formula & space group & system & functional & result & lab value \\
\hline
As$_2$Ga$_6$P$_3$Sb & Pmm2 & - & HSE06 & calculated band gap 1.41 eV & - \\
Sc2AsTe & P63/mmc & - & r2SCAN & resistivity from phonons at 300 K (in the basal plane) 18.25 μΩ cm; resistivity from phonons at 300 K (along c) 174.4 μΩ cm; electron-phonon coupling constant λ 0.209; electrons' mean free path at 300 K 7.631 nm & - \\
Ag$_2$RaS$_4$Si & I$\bar{4}$2m & - & PET-MAD-S 1.6 (machine-learned potential) & lowest optical phonon at the zone centre (negative if imaginary) 34.54 cm⁻¹ & - \\
Al$_4$NbSc & F$\bar{4}$3m & - & HSE06 & formation energy -0.48 eV per atom & - \\
Y8Si5C & I-4 & - & r2SCAN & lowest optical phonon at the zone centre (negative if imaginary) 25.74 cm⁻¹ & - \\
AlHBr & Immm & - & HISS & calculated band gap 1.12 eV & - \\
Ag$_2$Cu$_3$Pt & P$\bar{3}$m1 & - & r2SCAN & density of states within about 0.2 eV of the Fermi level 0.317 states/eV per atom & - \\
GaLaPd & Imm2 & - & HSE06 & calculated band gap 0.00 eV & - \\
I$_4$K$_2$Se & I4/mmm & - & r²SCAN-L & mean electron effective mass 0.52 electron masses & - \\
O$_2$Pb & C2/m & at p = 3 GPa & r²SCAN+SOC & volume 13.8 Å³ per atom & O2Pb (P42/mnm) at ambient pressure: volume = 13.87 Å³/atom (diffraction) \\
Co$_2$Sc$_3$Sn & P4/mmm & - & PBEsol+DMFT & calculated band gap 0.00 eV & - \\
HfO$_3$Zn & R$\bar{3}$ & - & r2SCAN & density 8.406 g/cm³; mean distance to the nearest neighbour 2.032 Å; lattice constant a 5.334 Å; lattice constant c 14.04 Å; mean distance from the Zn site to its 6 nearest neighbours 2.162 Å & - \\
wurtzite ZnO & P63mc & -0.75% biaxial strain in the (10-10) plane & AM05 & energy relative to the unstrained cell 0.885 meV/atom; mean in-plane stress, positive in tension -1.407 GPa & - \\
HfN$_6$Ti$_2$Zr$_3$ & P$\bar{3}$m1 & - & vdW-DF-cx & density of states within about 0.4 eV of the Fermi level 0.363 states/eV per atom & - \\
La$_2$NaO$_6$Ta & P2$_1$/c & under biaxial strain of -2.4% in the (010) plane, other dimensions fixed & SG4 & energy relative to the unstrained cell 13.26 meV/atom; mean in-plane stress, positive in tension -6.510 GPa & - \\
BrCl$_2$CsSn & Cm & - & PBEsol & formation energy -1.45 eV per atom & - \\